First-principles data

Crystal; Space group; Method; Remark; Volume per atom [Å3/atom]; measured
monoclinic ZrO2; P21/c; DFT-LDA; -; 11.3; volume 11.88 Å³/atom (diffraction)
Cs₂CuNbSe₄; Fddd, orthorhombic; RPBE; -; 39.3; volume 33.39 Å³/atom (293 K, diffraction)
γ-Ge3N4; Fd-3m; DFT-LDA; -; 9.7; -
Li2EuGeS4; I-42m; PBE+D3; -; 19.6; -
LiYbW₂O₈; P2/c, monoclinic; DFT (PBE); -; 12.5; volume 11.82 Å³/atom (diffraction)
Li₂Mo₂O₅(SeO₃)₂; Pmn2₁, orthorhombic; revPBE+D3; -; 13.1; -
Eu3S4; I-43d; B3LYP; -; 24.9; volume 22.14 Å³/atom (diffraction)
GdB6; Pm-3m; rev-vdW-DF2; -; 9.9; volume 9.93 Å³/atom (diffraction)
KYbSiS₄; P2₁, monoclinic; SCAN; -; 24.2; volume 24.10 Å³/atom (298 K, diffraction)
Mn2ZnAs2; P-3m1; vdW-DF2; it relaxed far from the starting structure; 27.7; volume 19.13 Å³/atom (diffraction)
Nd₂Te₃; Pnma, orthorhombic; SCAN; -; 32.8; volume 31.72 Å³/atom (153 K, diffraction)
corundum-type Ti2O3; R-3c; revPBE+D3; -; 10.2; volume 10.44 Å³/atom (diffraction)
rhombohedral B₄C; R3̄m, rhombohedral; SCAN; -; 7.3; -
NaBO2; R-3c; RPBE; -; 12.2; volume 11.08 Å³/atom (diffraction)
L21 Ru₂VSi; -; BLYP; -; 13.6; -
AlB2-type UB₂; -; rVV10; -; 11.3; volume 11.28 Å³/atom (diffraction)
B2 ScPt; Pm-3m; optB88-vdW; -; 17.9; volume 17.45 Å³/atom (diffraction)
PtAs₂; Pa3̄, cubic; AM05; -; 17.8; volume 17.71 Å³/atom (diffraction)
HfAu; P4/nmm; BLYP; -; 20.6; -
Cr₂N; P3̄1m, trigonal; HSE06+D3; -; 10.6; volume 9.97 Å³/atom (diffraction)
half-Heusler YPtSb; -; rVV10; -; 24.9; volume 23.05 Å³/atom (diffraction)
KInS₂; C2/c, monoclinic; rev-vdW-DF2; -; 28.1; volume 27.91 Å³/atom (diffraction)
CeCu₂Si₂; I4/mmm, tetragonal; HSEsol; -; 16.3; volume 16.59 Å³/atom (198 K, diffraction)
Sc₂Co; I4/mcm, tetragonal; revPBE+D3; -; 17.6; volume 19.04 Å³/atom (diffraction)